r2SCAN run on Co₄Ni₃ (0001) surface (P6₃/m), 7.9 Å thick film finished: net spin moment = 1.38 μB/atom
HSE06 run on La3Sn4Bi (I4/mcm), neutral La vacancy (8-fold site), 32-atom cell finished: mean density of states in a window of roughly ±0.4 eV centred on E_F = 0.424 states/eV per atom
r2SCAN run on full-Heusler HfNi₂Sn finished: cell volume per atom = 15.1 Å^3/atom [experimental value: volume = 15.19 Å³/atom (diffraction)]
PBEsol+SOC run on LaSb (lanthanum monoantimonide), (110)-cut slab, around 15 Å in thickness (remark: doubtful) finished: workfunction = 3.56 eV
r2SCAN run on Zr₂TiS₄Se₂ (Cm), neutral sulfur vacancy defect (Vac_S) (site 4 of 4), periodic cell with 36 atoms finished: net spin magnetic moment per cell = 2 μB, largest atomic spin magnetic moment = 0.537 μB
HSE06@PBE run on Sb4SSeTe4 (Cm), sheet, 2 layers (remark: doubtful) finished: ionization energy = 4.53 eV
HSE06 run on ZnIn₂SnAs₄ (I4̄2m), substitutional germanium on the arsenic site (Ge_As), 1 of 16 replaced (remark: doubtful: the cell isn't fully relaxed) finished: calculated largest gap near E_F = 0.220 eV, calculated highest occupied to lowest unoccupied eigenvalue gap = 0.000 eV
MACE-MPA-0 (machine-learned potential) run on Hf₃CSb (100) surface (Cmcm), 3.5 Å thick film finished: surface energy = 1.88 J m-2
PBEsol+DMFT run on Cu2ZnSnO4 (Pmm2), Mg substituting for Cu (site 1 of 2), 1 in 8 finished: largest lasting magnetic moment of any d shell in the paramagnetic regime = 0.832 μB, maximum short-time (τ = 0) d-shell moment = 0.934 μB
vdW-DF-cx run on antiferroelectric potassium cyanide, substitutional phosphorus on the nitrogen site (P_N), 1 of 8 replaced finished: calculated largest gap near E_F = 3.329 eV, calculated highest occupied to lowest unoccupied eigenvalue gap = 3.329 eV
HSE06 run on CaLaAgTe₃ (001) surface (P2₁/m), 9.5 Å thick film finished: ionization energy = 5.34 eV
PBEsol+DMFT run on Zn₂TiO₄ (dizinc titanate) (P4₃22), substitutional arsenic on the zinc site (As_Zn) (6-fold site), 1 of 8 replaced finished: largest lasting magnetic moment of any d shell in the paramagnetic regime = 0.865 μB, maximum short-time (τ = 0) d-shell moment = 1.380 μB